## Cd$_2$Zn$_5$STe$_6$ (R3m, rhombohedral)
DFT (PBEsol) results
remark: doubtful: the gap is so narrow that the bands may be inverted
electron effective mass: 0.08 m0

## CoWMo$_6$ (C2/m, monoclinic)
PET-OMat-S (machine-learned potential) results
remark: not the ground state
bulk modulus B: 233 GPa

## WTiC2 (R-3m)
r2SCAN+SOC results
mean atomic volume: 10.2 Å³/atom

## CsAcS$_2$ (R$\bar{3}$m, rhombohedral)
PET-OMat-S (machine-learned potential) results
mean atomic volume: 35.5 Å³/atom

## LiBSe$_2$ (I$\bar{4}$2d, tetragonal)
r2SCAN+D3(BJ)-ATM results
mean atomic volume: 17.5 Å³/atom

## Li2Ga (Cmcm)
SevenNet-0 (machine-learned potential) results
E$_f$: -0.30 eV/atom
experiment: formation enthalpy -73.8 kJ/mol, or -0.255 eV per atom (by direct reaction calorimetry)

## HfPbGe$_2$O$_8$ (Pmmm, orthorhombic), in the unit cell of HfSnGe$_2$O$_8$
r2SCAN+rVV10 results
computed minimum direct band gap: 1.527 eV

## Rb$_3$CdH$_5$ (I4/mcm, tetragonal)
DFT (PBEsol) results
C13: 10.68 GPa
C33: 31.47 GPa
C44: 12.97 GPa
Poisson's ratio (Hill): 0.219
polycrystalline longitudinal sound velocity: 2.948 km s⁻¹
transverse sound velocity v$_t$ of the polycrystalline aggregate: 1.769 km s⁻¹

## NbPt$_2$ (I4/mmm, tetragonal)
MACE-MPA-0 (machine-learned potential) results
remark: without LO-TO splitting
maximum zone-center phonon frequency (no LO-TO splitting): 181 cm-1

## NaCl-type strontium monosulfide, uniaxial [111] strain of +0.8%
WC results
computed bandgap energy: 2.37 eV
experiment: unstrained SrS (Fm-3m): band gap 4.1 eV

## SrMgZnN$_2$ (I4mm, tetragonal)
DFT (PBEsol) results
remark: doubtful: the gap is so narrow that the bands may be crossed or inverted
computed minimum direct band gap: 0.186 eV

## W$_2$IrRh$_5$ (Amm2, orthorhombic)
HSE06 hybrid DFT results
mean atomic volume: 13.9 Å³/atom

## Hf$_2$Ti$_2$GeSi (P4mm, tetragonal)
rSCAN results
N(E) within ~0.2 eV of E$_F$: 0.773 states/eV per atom

## ordered KSe$_{0.5}$S$_{0.5}$ (P6$_3$mc, hexagonal), (0001)-plane biaxial strain: +3%
r2SCAN meta-GGA results
strain energy E$_s$: 8.212 meV/atom
mean in-plane stress (negative in compression): 1.306 GPa

## TiO3 (R-3c), on the lattice of IrO3
r2SCAN meta-GGA results
average nearest-neighbor distance: 1.913 angstrom
mean bond length between the Ti site and its 6 nearest neighbours: 1.913 angstrom

## Ag$_2$Ga$_2$TeS$_3$ (C2, monoclinic)
HSE12s results
computed minimum direct band gap: 2.043 eV

## VMoF6 (R-3), +1.5% uniaxial strain along [11-20]
r2SCAN meta-GGA results
maximum atom-resolved spin moment: 1.924 Bohr magnetons
strain energy E$_s$: 0.304 meV/atom
uniaxial stress (tension positive): 0.507 GPa

## A15 W$_3$Si (Pm$\bar{3}$n, cubic)
AM05 results
N(E) within ~0.4 eV of E$_F$: 0.410 states/eV per atom

## CaTlSbCl6 (P312)
DFT (PBEsol) results
E$_f$: -1.46 eV/atom

## K$_2$MgH$_3$F (Immm, orthorhombic), (001)-plane biaxial strain: -1%
r2SCAN meta-GGA results
softest optical mode frequency at q = 0 (negative if unstable): 115.2 cm-1
relative permittivity ε$_r$ (electronic contribution, averaged over directions): 2.630
static refractive index n(0) averaged over directions: 1.622

## HfCoNiSi$_2$ (I$\bar{4}$m2, tetragonal)
LDA (VWN) results
total magnetic moment per atom: 0.06 μB/atom

## Mn4Pd4Ge (I4/mmm)
PET-OMat-S (machine-learned potential) results
remark: not the ground state
softest optical mode frequency at q = 0 (negative if unstable): 78.16 cm-1

## Ga$_3$AlAs$_3$Sb (Amm2, orthorhombic)
GFN1-xTB (tight binding) results
Hill shear modulus: 25.74 GPa
E$_{Hill}$: 67.26 GPa
Poisson's ratio (Hill): 0.306
Vickers hardness H$_V$ from an empirical formula: 3.887 GPa
polycrystalline longitudinal sound velocity: 4.333 km s⁻¹
transverse sound velocity v$_t$ of the polycrystalline aggregate: 2.290 km s⁻¹

## ZrCu$_2$Si$_2$ (I4/mmm, tetragonal)
DFT (PBEsol) results
intrinsic resistivity at 300 K: 22.8 μΩ cm

## Ag$_2$In (R3m, rhombohedral)
HSE06 hybrid DFT results
E$_f$: 0.00 eV/atom

## CdInGaSe2Te2 (C2), -2.4% uniaxial strain along [001]
r2SCAN meta-GGA results
lattice parameter along the a axis: 8.506 angstrom
cell length b: 11.61 angstrom
unit-cell parameter c: 6.010 angstrom
theoretical density: 5.391 g cm⁻³
average nearest-neighbor distance: 2.549 angstrom
distance from indium to the closest atom in its first coordination shell: 2.620 angstrom

## zinc-blende CdS (F-43m)
DFT (PBEsol) results
average lattice thermal conductivity at 300 K: 16.19 W/mK
average lattice thermal conductivity of the isotopically pure crystal at 300 K: 17.14 W/mK
experiment: CdS (P63mc): thermal conductivity 20 W/(m K) (283 K, handbook value)

## CsPd$_2$H (Fd$\bar{3}$m, cubic)
HSE06 hybrid DFT results
computed minimum direct band gap: 2.070 eV

## chalcopyrite zinc silicon diarsenide (I$\bar{4}$2d, tetragonal)
r2SCAN meta-GGA results
theoretical density: 4.706 g cm⁻³
average nearest-neighbor distance: 2.387 angstrom
lattice parameter along the a axis: 5.606 angstrom
unit-cell parameter c: 10.93 angstrom
mean bond length between the Si site and its 4 nearest neighbours: 2.366 angstrom
experiment: density 4.69 g/cm³ (298 K, pycnometry), a = 5.606 Å

## Zr$_4$AgCu (P4/mmm, tetragonal)
DFT (PBEsol) results
bulk modulus B: 115 GPa

## Sr$_2$SnGaSi (Pm, monoclinic)
BEEF-vdW results
E$_f$: -0.46 eV/atom

## BaSr$_3$O$_3$ (R3m, rhombohedral)
r2SCAN meta-GGA results
mean atomic volume: 27.7 Å³/atom